{"formula": "CrVO4-type PVO4", "sg": "Cmcm", "xc": "DFT-r2SCAN", "remark": "not the ground state", "highest spin magnetic moment among all atomic sites [μ_B]": 1.892, "expt.": "ordered moment 0.8 μB (for V, 2 K, neutron powder diffraction)"}
{"formula": "RuMnSr3O6", "sg": "R-3c", "xc": "DFT-r2SCAN", "highest spin magnetic moment among all atomic sites [μ_B]": 4.350}
{"formula": "SnLa2PbO6", "sg": "R3", "xc": "DFT-PBEsol", "calculated energy band gap [eV]": 2.56}
{"formula": "ZrAl2CaO6", "sg": "P4/mmm", "xc": "MACE-MPA-0 (machine-learned potential)", "mean atomic volume [Å3/atom]": 10.0}
{"formula": "ordered Cd0.5Zn0.5SiO3", "sg": "R3", "case": "under uniaxial strain of +3% in the [1-100] direction", "xc": "AM05", "calculated minimum direct band gap [eV]": 3.089}
{"formula": "ordered PbSe0.875Te0.125", "sg": "C2/m", "case": "ε_biax = -2% in the (100) plane", "xc": "DFT-r2SCAN", "mean atomic volume [Å3/atom]": 29.5}
{"formula": "Ni6MoNb", "sg": "P-6m2", "xc": "SevenNet-0 (machine-learned potential)", "K0 [GPa]": 210}
{"formula": "SnHfPb2O6", "sg": "P4/mmm", "case": "at the lattice parameters of Pb2TiSnO6", "xc": "r2SCAN+rVV10", "remark": "doubtful", "electron effective mass [m0]": 0.28}
{"formula": "Hf2Sr3O7", "sg": "I4/mmm", "case": "at the lattice parameters of Sr3Ti2O7", "xc": "DFT-PBE", "remark": "doubtful", "hole conductivity effective mass (directional harmonic mean) [m0]": 0.750}
{"formula": "In5BN6", "sg": "Cm", "xc": "PET-OMAD-S (machine-learned potential)", "wavenumber of the lowest-lying optical phonon at the Brillouin zone centre (negative if imaginary) [cm-1]": -453.4}
{"formula": "ordered Rb0.5Na0.5HO", "sg": "Pm", "xc": "MACE-MPA-0 (machine-learned potential)", "K0 [GPa]": 13}
{"formula": "W2MoO9", "sg": "Cmmm", "xc": "DFT-PBEsol", "wavenumber of the lowest-lying optical phonon at the Brillouin zone centre (negative if imaginary) [cm-1]": -397.2}